Computed values

| Compound | Symmetry | System | experiment | Theory | Remark | Result |
|---|---|---|---|---|---|---|
| perovskite potassium zinc trifluoride | - | - | volume = 13.29 Å³/atom (diffraction) | DFT (r2SCAN) | - | volume 13 Å³/atom |
| zincblende boron nitride | - | uniaxial ε_[001] = +3.6%, ε$_⊥$ = 0 | unstrained BN (zincblende, F-43m): refractive index = 2.117 (nominally at 540-590 nm) | HSE06+BSE | - | refractive index at 589 nm with excitons 2.264 |
| cubic ZrMn$_4$Cu | F-43m | - | - | AM05 | doubtful: it includes the strain energy of another functional's geometry | energy of formation 0.0 eV/atom |
| Zr4Si2CN | P-3m1 | - | - | DFT (LDA) | - | density of states within about 0.2 eV of the Fermi level 0.352 states/eV per atom |
| hexagonal HfVN$_2$ | P-6 | - | - | DFT (r2SCAN) | - | resistivity from phonons at 300 K (in the basal plane) 70.67 μΩ cm; resistivity from phonons at 300 K (along c) 116.3 μΩ cm; electron-phonon coupling constant λ 0.629; electrons' mean free path at 300 K 1.754 nm |
| trigonal Cd$_2$Mn$_2$SeTe$_3$ | P3m1 | - | - | DFT-PBEsol | not the ground state | net moment 1.2 μB/atom |
| tetragonal Na$_2$MgH$_4$ | I4/mmm | - | - | WC | - | elastic constant C33 60.33 GPa; elastic constant C44 25.27 GPa; Poisson's ratio (Hill average) 0.201; longitudinal speed of sound in a polycrystal 6.637 km/s; transverse speed of sound in a polycrystal 4.061 km/s; elastic Debye temperature 579.2 K |
| trigonal Re$_3$S$_5$Se | P3m1 | - | - | rVV10 | - | volume 19 Å³/atom |
| orthorhombic BaAu$_2$GaIn | F222 | - | - | hybrid DFT (HSE06) | - | density of states within about 0.4 eV of the Fermi level 0.475 states/eV per atom |
| hexagonal KCdP | P-6m2 | - | - | RPA@r2SCAN | - | energy of formation -0.4 eV/atom |
| tetragonal CsRbCaF$_4$ | I4mm | - | - | HSE06+BSE | - | binding energy of the lowest direct exciton 1.449 eV; energy of the lowest bright exciton 6.688 eV; refractive index at 589 nm with excitons 1.540 |
| orthorhombic Sn$_5$Ge$_2$Si$_3$ | Imm2 | under biaxial strain of -2.4% in the (100) plane | - | DFT (r2SCAN) | - | density of states within about 0.2 eV of the Fermi level 0.094 states/eV per atom; energy relative to the unstrained cell 11.34 meV/atom; mean in-plane stress, positive in tension -2.740 GPa |
| tetragonal Zr$_4$CuGa | I422 | - | - | HISS | - | calculated band gap 0.0 eV |
| cubic Co$_2$GaGe | Fm-3m | - | - | PBEsol+DMFT | - | largest lasting moment of a d shell in the paramagnet 0.352 μB; largest instantaneous moment of a d shell 1.375 μB; mass enhancement of the quasiparticles 1.662 |
| cubic GaAl$_6$BN$_8$ | F-43m | under an applied pressure of 3 GPa | - | DFT (r2SCAN) | - | volume 10 Å³/atom |
| Ti2Ru3IrAl2 | I-4m2 | - | - | DFT-PBEsol | - | volume 14 Å³/atom |